{"formula": "V2ZnN", "sg": "P63/mmc", "xc": "PET-MAD-S 1.6 (machine-learned potential)", "heat of formation [eV atom⁻¹]": -0.8}
{"formula": "TiMoN", "sg": "P4/nmm", "xc": "MS1", "remark": "doubtful: it includes the strain energy of another functional's geometry", "heat of formation [eV atom⁻¹]": -1.1}
{"formula": "HfCrP", "sg": "P-62m", "xc": "PET-OMat-S (machine-learned potential)", "heat of formation [eV atom⁻¹]": -0.9}
{"formula": "HZn2BO4", "sg": "P21", "xc": "HSE06", "heat of formation [eV atom⁻¹]": -1.8, "experiment": "formation enthalpy = -3030 kJ/mol for Zn4B2H2O8 (powder, solution calorimetry in hydrochloric acid)"}
{"formula": "RhGa4Al", "sg": "I4/mcm", "xc": "PBEsol", "heat of formation [eV atom⁻¹]": -0.4}
{"formula": "Ga3AlN3As", "sg": "Pm", "xc": "vdW-DF-C09", "remark": "doubtful: it includes the strain energy of another functional's geometry", "heat of formation [eV atom⁻¹]": -0.6}
{"formula": "RuBiO4", "sg": "P21/c", "xc": "HSE06", "remark": "doubtful: it includes the strain energy of another functional's geometry", "heat of formation [eV atom⁻¹]": -0.9}
{"formula": "Ce2Si7", "sg": "Cmmm", "xc": "PBEsol", "heat of formation [eV atom⁻¹]": -0.4}
{"formula": "CsRb3Pd2H8", "sg": "P-4", "xc": "WC", "remark": "doubtful: it includes the strain energy of another functional's geometry", "heat of formation [eV atom⁻¹]": -0.3}
{"formula": "TaW8", "sg": "I4/mmm", "xc": "SevenNet-0 (machine-learned potential)", "heat of formation [eV atom⁻¹]": -0.1}
{"formula": "BaSr2CaO4", "sg": "P4/mmm", "xc": "rSCAN", "heat of formation [eV atom⁻¹]": -2.9}
{"formula": "TaAu5", "sg": "C2/m", "xc": "r²SCAN+D3(BJ)-ATM", "remark": "doubtful: it includes the strain energy of another functional's geometry", "heat of formation [eV atom⁻¹]": 0.0}